crystal, space group, case, method, remark, result, experiment
CoPd2PtTe6, R-3, at 0.5 GPa, HSE06, doubtful, density of states within about 0.2 eV of the Fermi level 0.339 states/eV per atom, -
Ta₂Cr₃C₂N₃, P3m1, -, rSCAN, -, density of states within about 0.2 eV of the Fermi level 0.241 states/eV per atom, -
CoPtNi2Si4, I4mm, +2.4% biaxial strain in the (001) plane, optB88-vdW, -, density of states within about 0.2 eV of the Fermi level 0.385 states/eV per atom, -
B-Ta₂O₅, -, "biaxial ε_∥ = +2%, (100) plane", r2SCAN, -, volume 12.4 Å³ per atom, unstrained Ta2O5 (Pmmm): volume = 12.73 Å³/atom (diffraction)
TiMnFePt, F-43m, "biaxial ε_∥ = +1.5%, (001) plane", r2SCAN, doubtful, "mean in-plane stress, positive in tension 2.362 GPa", -
SrGeF, R-3m, +2.25% shear strain between [1-100] and [11-20], r²SCAN+D3(BJ), -, calculated smallest direct gap 0.702 eV, -
CO₂ phase III, -, -, LDA, -, mean electron effective mass 1.65 electron masses, -
ScRh₅Sb, P4/mmm, -, PBEsol, -, density of states within about 0.2 eV of the Fermi level 1.098 states/eV per atom, -